compound, symmetry, system, method, remark, result, experiment
vanadium diselenide, "Imma, No. 74", -, GGA-PBEsol, -, ρ_calc 3.457 g/cm^3; ⟨d_NN⟩ 2.329 Å; a-axis lattice constant 4.807 Å; b 7.486 Å; c 11.16 Å; mean distance between the Se site and its first-shell neighbors 2.384 Å, -
Fe-Co-Pd-Ni compound FeCoPdNi, "Pmmm, No. 47", uniaxial strain ε = -3% along [100], PBE+D2, -, magnetic moment per atom 1.39 Bohr magnetons per atom, "unstrained Fe0.25Co0.25Ni0.25Pd0.25 (alloy, Fm-3m): saturation moment per atom = 1.478 μB (magnetization isotherm at 50 K)"
gold indium tin antimonide (Au₃In₅Sn₃Sb), "Amm2, No. 38", -, GGA-PBE, doubtful: it includes the strain energy of another functional's geometry, E_form -0.09 eV atom⁻¹, -
Pt-Al compound Pt₂Al₃, "P-3m1, No. 164", pressure: 16 GPa, MEAM (force field), -, volume 15.0 Å³/atom, -
platinum dialuminide, "I4/mmm, No. 139", -2% (001) biaxial strain, GGA-PBE, -, D(E) averaged from about 0.2 eV below to about 0.2 eV above E_F 0.230 states/eV per atom; mean carrier speed at the Fermi energy 9.658 10⁵ m/s; elastic strain energy 11.25 meV per atom; average in-plane stress (tensile positive) -6.049 GPa, -
ordered Ta₀.₅Nb₀.₅P, "Cm, No. 8", -, DFT-LDA, doubtful: it includes the strain energy of another functional's geometry, E_form -1.08 eV atom⁻¹, -
magnesium cadmium zinc sulfide (MgCdZn₂S₄), "Pm, No. 6", -1.5% (001) biaxial strain, HSE06@PBE, -, calculated electronic band gap 2.93 eV, -
Ir-Pt compound IrPt, "R-3m, No. 166", "+3% (10-10) biaxial strain, out-of-plane dimension fixed", DFT-LDA, -, D(E) averaged from about 0.2 eV below to about 0.2 eV above E_F 1.439 states/eV per atom; mean carrier speed at the Fermi energy 4.498 10⁵ m/s; elastic strain energy 58.34 meV per atom; average in-plane stress (tensile positive) 19.91 GPa, -
La2GaAlO6, P4/mmm, -, DFT-LDA, -, average electron effective mass 0.54 mₑ, -
ordered Hf₀.₅Zr₀.₅C, "P4/mmm, No. 123", -, GGA-PBEsol, -, volume 12.5 Å³/atom, -
cesium iodide, "Fm-3m, No. 225", +1.5% (001) biaxial strain, LAK, -, volume 60.0 Å³/atom, unstrained CsI (Pm-3m): volume = 47.62 Å³/atom (diffraction)
Si2SeCTe5, P3m1, -, optB88-vdW, doubtful: it includes the strain energy of another functional's geometry, E_form 0.54 eV atom⁻¹, -
cubic perovskite lead metastannate, "Pm-3m, No. 221", -, GGA-PBEsol, -, volume 13.6 Å³/atom, PbSnO3 (Fd-3m): volume = 15.39 Å³/atom (diffraction)
Rb-Ni-Sn compound RbNi₄Sn₆, "Fddd, No. 70", -, GGA-PBE, -, E_form -0.11 eV atom⁻¹, -
Zr2N2S, P63/mmc, -, DFT-LDA, -, volume 13.9 Å³/atom, volume = 14.47 Å³/atom (diffraction)
GePb₇C₇Sn, "P3m1, No. 156", -, GGA-PBEsol, -, volume 19.5 Å³/atom, -
c-boron phosphide, -, uniaxial strain ε = -3% along [110], GFN1-xTB (tight binding), -, softest optical mode frequency at q = 0 (negative if unstable) 786.5 cm⁻¹, -
orthorhombic iron disulfide, -, -, PET-OMAD-S (machine-learned potential), -, volume 13.0 Å³/atom, volume = 13.61 Å³/atom (diffraction)
yttrium hafnium titanium oxide (Y₂HfTiO₇), "Cm, No. 8", -, LAK, doubtful: it includes the strain energy of another functional's geometry, E_form -3.78 eV atom⁻¹, -
Mn-Fe-Pt-Ni compound MnFePtNi, "Pmmm, No. 47", uniaxial strain ε = +3% along [100], DFT-LDA, -, magnetic moment per atom 1.60 Bohr magnetons per atom, -
KNa2Mn2O4, Cmcm, -, PBE+U, -, a-axis lattice constant 6.001 Å; b 8.839 Å; c 10.81 Å, -
Y-Ag compound YAg, "Pm-3m, No. 221", -, GGA-PBEsol, -, D(E) averaged from about 0.2 eV below to about 0.2 eV above E_F 0.650 states/eV per atom; mean carrier speed at the Fermi energy 5.443 10⁵ m/s; G_H 32.57 GPa; VRH Young's modulus 85.35 GPa; C11 108.9 GPa; C12 58.08 GPa, "C11 = 102.4 GPa (300 K, experiment quoted from Morris et al. 2004), C12 = 54 GPa (300 K, experiment quoted from Morris et al. 2004)"
ordered NiGe₀.₅Si₀.₅, "Pmn2₁, No. 31", -2% (001) biaxial strain, GGA-PBEsol, -, D(E) averaged from about 0.2 eV below to about 0.2 eV above E_F 0.308 states/eV per atom; average in-plane stress (tensile positive) -5.662 GPa, -
tungsten molybdenum rhenium sulfide (W₂MoReS₈), "Cm, No. 8", +1% (100) biaxial strain, PBE+D3(BJ), -, longest Mo–X distance (X = first-shell neighbor) 2.415 Å; lattice strain perpendicular to the (100) planes -0.433 %, -